Formula; Symmetry; System; Functional; Remark; Result; experiment
zincblende InP; -; -; DFT (PBEsol); -; "isotropic average of the lattice thermal conductivity tensor at 300 K 64.08 W/m-K; orientation-averaged phonon thermal conductivity at 300 K for isotopically pure material 64.76 W/m-K"; thermal conductivity = 0.7 W/(cm K) (zincblende, 300 K)
wurtzite GaN; -; -1.5% biaxial strain in the (0001) plane; PET-MAD-S 1.6 (machine-learned potential); -; "isotropic average of the lattice thermal conductivity tensor at 300 K 237.7 W/m-K; lattice thermal conductivity perpendicular to the c axis at 300 K 238.8 W/m-K; lattice thermal conductivity in the c direction at 300 K 235.6 W/m-K; orientation-averaged phonon thermal conductivity at 300 K for isotopically pure material 323.6 W/m-K"; "GaN (P63mc): thermal conductivity = 2.2 W/(cm K), or 220 W/(m K) (n-type), thermal conductivity = 2 W/(cm K), or 200 W/(m K) (single crystal, 1e+18 carriers per cm³, in the basal plane, 298 K, n-type, laser flash); unstrained GaN (P63mc): thermal conductivity = 200 W/(m K) (along c)"
4H-ZnS; P63mc; started as P63mc; PET-MAD-S 1.6 (machine-learned potential); -; "isotropic average of the lattice thermal conductivity tensor at 300 K 35.48 W/m-K; lattice thermal conductivity perpendicular to the c axis at 300 K 36.03 W/m-K; lattice thermal conductivity in the c direction at 300 K 34.37 W/m-K; orientation-averaged phonon thermal conductivity at 300 K for isotopically pure material 39.45 W/m-K"; "ZnS (phase not stated): thermal conductivity = 27 W/(m K) (polycrystal, CVD, multispectral grade); ZnS (wurtzite, P63mc): thermal conductivity = 27 W/(m K) (in the basal plane)"
cubic GaAs; -; at 0.5 GPa; PET-OMat-S+D3(BJ) (machine-learned potential); -; "isotropic average of the lattice thermal conductivity tensor at 300 K 35.13 W/m-K; orientation-averaged phonon thermal conductivity at 300 K for isotopically pure material 35.87 W/m-K"; GaAs (F-43m) at ambient pressure: thermal conductivity = 0.46 W/(cm K) (300 K)
cassiterite (SnO2); -; at 8 GPa; PET-MAD-S 1.6 (machine-learned potential); -; "isotropic average of the lattice thermal conductivity tensor at 300 K 43.25 W/m-K; lattice thermal conductivity perpendicular to the c axis at 300 K 36.61 W/m-K; lattice thermal conductivity in the c direction at 300 K 56.54 W/m-K; orientation-averaged phonon thermal conductivity at 300 K for isotopically pure material 45.87 W/m-K"; "SnO2 (P42/mnm) at ambient pressure: thermal conductivity = 0.295 W/(cm K) (ceramic, 338.2 K, 98 wt% SnO2, bulk density 6.5 g/cm3); SnO2 (rutile, P42/mnm) at ambient pressure: thermal conductivity = 55 W/(m K) (in the basal plane); SnO2 (tetragonal, P42/mnm) at ambient pressure: thermal conductivity = 51.4 W/(m K) (single crystal, along c, 298 K, laser flash)"
HT-LiCoO2; -; -; DFT (PBEsol); -; "isotropic average of the lattice thermal conductivity tensor at 300 K 28.47 W/m-K; lattice thermal conductivity perpendicular to the c axis at 300 K 39.23 W/m-K; lattice thermal conductivity in the c direction at 300 K 6.928 W/m-K; orientation-averaged phonon thermal conductivity at 300 K for isotopically pure material 28.95 W/m-K"; thermal conductivity = 4 W/(m K) (polycrystal, 280 K, steady-state)
InGaN2; P3m1, #156; -; PET-OMat-S (machine-learned potential); -; "isotropic average of the lattice thermal conductivity tensor at 300 K 69.56 W/m-K; lattice thermal conductivity perpendicular to the c axis at 300 K 73.33 W/m-K; lattice thermal conductivity in the c direction at 300 K 62.01 W/m-K; orientation-averaged phonon thermal conductivity at 300 K for isotopically pure material 72.52 W/m-K"; -
tetragonal PbTiO3; P4mm, #99; -2.4% biaxial strain in the (001) plane; DFT (PBEsol); doubtful; "isotropic average of the lattice thermal conductivity tensor at 300 K 5.441 W/m-K; lattice thermal conductivity perpendicular to the c axis at 300 K 6.453 W/m-K; lattice thermal conductivity in the c direction at 300 K 3.418 W/m-K; orientation-averaged phonon thermal conductivity at 300 K for isotopically pure material 5.455 W/m-K"; unstrained PbTiO3 (P4mm): thermal conductivity = 2 W/(m K) (single crystal)
Ga2BP3; P3m1, #156; -; PET-MAD-S 1.6 (machine-learned potential); doubtful; "isotropic average of the lattice thermal conductivity tensor at 300 K 36.37 W/m-K; lattice thermal conductivity perpendicular to the c axis at 300 K 36.78 W/m-K; lattice thermal conductivity in the c direction at 300 K 35.56 W/m-K; orientation-averaged phonon thermal conductivity at 300 K for isotopically pure material 38.61 W/m-K"; -
KNa2Sb; Fm-3m; at 1.5 GPa; PET-MAD-S 1.6 (machine-learned potential); -; "isotropic average of the lattice thermal conductivity tensor at 300 K 2.489 W/m-K; orientation-averaged phonon thermal conductivity at 300 K for isotopically pure material 2.495 W/m-K"; -
SrMg2N2; P-3m1; -1.6% uniaxial strain along [11-20]; PET-MAD-S 1.6 (machine-learned potential); -; "isotropic average of the lattice thermal conductivity tensor at 300 K 10.48 W/m-K; lattice thermal conductivity perpendicular to the c axis at 300 K 11.66 W/m-K; lattice thermal conductivity in the c direction at 300 K 8.138 W/m-K; orientation-averaged phonon thermal conductivity at 300 K for isotopically pure material 10.64 W/m-K"; -
CdCl2-type CdBr2; R-3m; -; PET-OMat-S+D3(BJ) (machine-learned potential); -; "isotropic average of the lattice thermal conductivity tensor at 300 K 1.692 W/m-K; lattice thermal conductivity perpendicular to the c axis at 300 K 2.204 W/m-K; lattice thermal conductivity in the c direction at 300 K 0.669 W/m-K; orientation-averaged phonon thermal conductivity at 300 K for isotopically pure material 1.698 W/m-K"; -